First-principles data

Fe2Pd8Al [C2/m] by EAM (force field) → atomic volume 14.3 Å3/atom
orthorhombic SrCaPd2Ag2 [Imm2] by DFT (PBEsol) → atomic volume 20.3 Å3/atom
tetragonal RbAuC2 [P4/mmm] by HSE06 hybrid DFT → atomic volume 27.0 Å3/atom
tetragonal Mn8Co10NiPd [I4/mmm] by r2SCAN meta-GGA → atomic volume 11.8 Å3/atom
MgPb3Te3Se [P1] by MACE-MPA-0 (machine-learned potential) → atomic volume 31.8 Å3/atom
tetragonal TaSn2 [I4/mcm] by HSE06 hybrid DFT → atomic volume 22.1 Å3/atom; vs experiment: TaSn2 (Fddd): volume = 22.04 Å³/atom (diffraction)
tetragonal Cu2Sb2O2SSe [P4mm] by HSE06 hybrid DFT → atomic volume 15.7 Å3/atom
tetragonal Sr2NiPt3SiGe3 [P-4m2] by MACE-MPA-0 (machine-learned potential) → atomic volume 19.3 Å3/atom
Pt2CoPdNi12 [Fmm2] by r2SCAN meta-GGA → atomic volume 11.6 Å3/atom
hexagonal YGaO3 [P63cm] by HSE06 hybrid DFT → atomic volume 12.3 Å3/atom
monoclinic Ti2Nb3N5 [C2/m] by r2SCAN meta-GGA → atomic volume 10.2 Å3/atom
MnFe2CuTe4 [P-42m] by MACE-MPA-0 (machine-learned potential) (remark: not the ground state; doubtful: it relaxed to a cell whose proportions differ from the given one's by over 8%) → atomic volume 25.8 Å3/atom